Calculated properties

A (010)-oriented surface of ordered Sn$_{0.5}$Si$_{0.5}$O$_{2}$ in No. 65 (12.9 Å film) was studied in PBEsol, where its calculated E$_{g}$ equals 1.5 eV. A (100)-oriented surface of rutile O$_{2}$V in No. 136 (11.4 Å film) was studied in PBE+U (remark: doubtful), where its WF equals 5.5 eV. In the lab, O2V (P21/c) shows a work function of 4.81 eV. The point defect $\mathrm{Ge_{P}}$ (next to 4 In) in ordered In$_{0.5}$Ga$_{0.5}$P$_{0.5}$As$_{0.5}$ in No. 21 (under -2.4% of biaxial strain in the (110) plane (on the ordered crystal's own axes), 25% Ge) was studied in PBEsol, where its calculated E$_{LUMO}$ − E$_{HOMO}$ equals 0.000 eV. 2H-BaMnO$_{3}$ in No. 194 was studied in r²SCAN, where its largest atomic spin magnetic moment equals 2.816 μB. As measured, it has an ordered moment of 1.31 μB (for Mn, 1.7 K, neutron powder diffraction).